Q: What does WC give for a nanosheet of vanadium oxymonochloride (biaxially strained in plane by +4.8%)?
A: The density of states within about 0.2 eV of the Fermi energy is 0.871 states/eV per atom, the spin polarization near the Fermi level is 100 % and the maximum spin magnetic moment on a single atom is 1.554 μ_B.

Q: What does BEEF-vdW give for Sc3Pd2Hg (P4/mmm)?
A: The formation enthalpy is -0.66 eV/atom.

Q: What does r2SCAN+D3(BJ) give for Hg4Se3S (Cc)?
A: The CBM effective mass is 0.30 m_0.

Task: estimate the LAK result for Pd2Cu2Sn (C2/m) (+3% biaxial strain in the (001) plane).
Answer: density of states within about 0.2 eV of the Fermi energy 0.364 states/eV per atom

Task: estimate the revTPSS result for BaPbZr2O6 (Amm2).
Answer: mean atomic volume 14.8 Å3/atom

Task: estimate the r2SCAN result for Nb4V2Mo3 (P-3m1) (ε_biax = +2% in the (0001) plane).
Answer: strain component in the direction normal to (0001) -2.057 %

Task: estimate the PBEsol result for CsUTiTe5 (Pmma).
Answer: net magnetization 0.23 μB per atom

Task: estimate the r2SCAN result for Mg4ZnCdO6 (C2) (+1% uniaxial strain along [010]).
Answer: mean atomic volume 10.1 Å3/atom

Task: estimate the r2SCAN result for V2Al (I4/mmm).
Answer: formation enthalpy -0.23 eV/atom

Task: estimate the SG4 result for C22H12Se4 (P-1) (same cell size and shape as C22H12S4).
Answer: CBM effective mass 1.73 m_0

Q: What does PET-MAD-S 1.6 (machine-learned potential) give for RaPb2P2 (P-3m1) (remark: without LO-TO splitting)?
A: The top zone-centre optical mode is 230 cm-1.

Task: estimate the r2SCAN result for TaGe (Immm).
Answer: lattice parameter a 3.425 Å, length of lattice vector b 5.157 Å, cell length c 7.876 Å, mass per unit volume 12.11 g/cm³ and mean nearest-neighbour (NN) spacing 2.562 Å

Task: estimate the PET-OMat-S (machine-learned potential) result for AuIn2SnBi (P3m1) (ε_biax = +1.5% in the (0001) plane).
Answer: E(ε) − E(0) 1.593 meV per atom and mean in-plane normal stress in the tension-positive convention 0.502 GPa

Task: estimate the HSE06 result for MgAlBr6 (Fm-3m).
Answer: theoretical band-gap energy 0.00 eV

Task: estimate the r2SCAN result for Sn5C2Si3 (Imm2).
Answer: density of states within about 0.2 eV of the Fermi energy 0.176 states/eV per atom

Q: What does BEEF-vdW give for W2MoSi2 (P4/mbm) (remark: doubtful)?
A: The density of states within about 0.2 eV of the Fermi energy is 0.536 states/eV per atom.

Task: estimate the PBEsol result for Mn4Ni5 (I4/m).
Answer: theoretical band-gap energy 0.00 eV

Q: What does AM05 give for V4Ru8Ga3Si (Pmmm) (-3% uniaxial strain along [010])?
A: The density of states within about 0.4 eV of the Fermi energy is 0.553 states/eV per atom.

Experimentally, C10H8N2S (P-1) has a = 5.628, b = 8.359, c = 10.3 Å (120 K, X-ray diffraction, on the paper's own axes).
Task: estimate the r2SCAN+D3(BJ) result for C10H8N2S (P-1) (at 3 GPa).
Answer: lattice parameter a 5.312 Å, length of lattice vector b 7.557 Å, cell length c 9.979 Å, mass per unit volume 1.717 g/cm³, mean nearest-neighbour (NN) spacing 1.166 Å and shortest bond length from H to its first coordination sphere 1.075 Å

Q: What does LDA give for thallium hexachlorostannate (Fm-3m) (ε_biax = -1.5% in the (001) plane) (remark: doubtful)?
A: The mh* (harmonic average over directions) is 1.210 m_0.

Q: What does PBEsol give for ordered Cd0.8Hg0.2S0.8Te0.2 (Cm) (ε_biax = -1.6% in the (001) plane)?
A: The E(ε) − E(0) is 2.852 meV per atom and the mean in-plane normal stress in the tension-positive convention is -0.984 GPa.

Q: What does MS-B86bl give for Ru4Co5Ni (P-6m2)?
A: The net magnetization is 0.88 μB per atom.

Q: What does r2SCAN give for Sc5IrIn4 (P4/mmm) (ε_biax = -1% in the (001) plane)?
A: The density of states within about 0.2 eV of the Fermi energy is 0.794 states/eV per atom, the E(ε) − E(0) is 0.467 meV per atom and the mean in-plane normal stress in the tension-positive convention is -0.402 GPa.

Q: What does r2SCAN give for Sc5InN6 (P4/mmm) (-2% biaxial strain in the (001) plane) (remark: doubtful)?
A: The E(ε) − E(0) is 14.13 meV per atom.

Q: What does SOGGA11 give for Pb3V2O7 (I4/mmm) (remark: doubtful: it includes the strain energy of another functional's geometry)?
A: The formation enthalpy is -1.33 eV/atom.

Task: estimate the PBEsol result for NiSc2S4 (Fd-3m) (remark: not the ground state).
Answer: mass per unit volume 3.444 g/cm³, mean nearest-neighbour (NN) spacing 2.316 Å, lattice parameter a 10.22 Å and Sc-site bond length averaged over the 6 nearest neighbours 2.550 Å

Task: estimate the PBEsol result for Hf3Ga5 (Pmmm).
Answer: formation enthalpy -0.49 eV/atom

Task: estimate the rigid-ion Morse (force field) result for BaSn2O5 (C2/m).
Answer: lowest zone-center optical phonon frequency (negative if imaginary) 52.38 cm-1

Q: What does LDA+U give for C10H24Cu2N4O8 (P-1) (at 4 GPa) (remark: not the ground state)?
A: The net magnetization is 0.04 μB per atom.

Task: estimate the PBEsol result for Co4Al3Ge (Pmmm) (-3% uniaxial strain along [001], other dimensions held).
Answer: E(ε) − E(0) 12.21 meV per atom and uniaxial stress σ (positive in tension) -11.53 GPa

Q: What does r2SCAN-L give for Pd6SbTe2 (I4mm) (remark: doubtful: it includes the strain energy of another functional's geometry)?
A: The formation enthalpy is -0.32 eV/atom.

Task: estimate the TPSS result for Ag2As2S7 (C2/m).
Answer: density of states within about 0.4 eV of the Fermi energy 0.599 states/eV per atom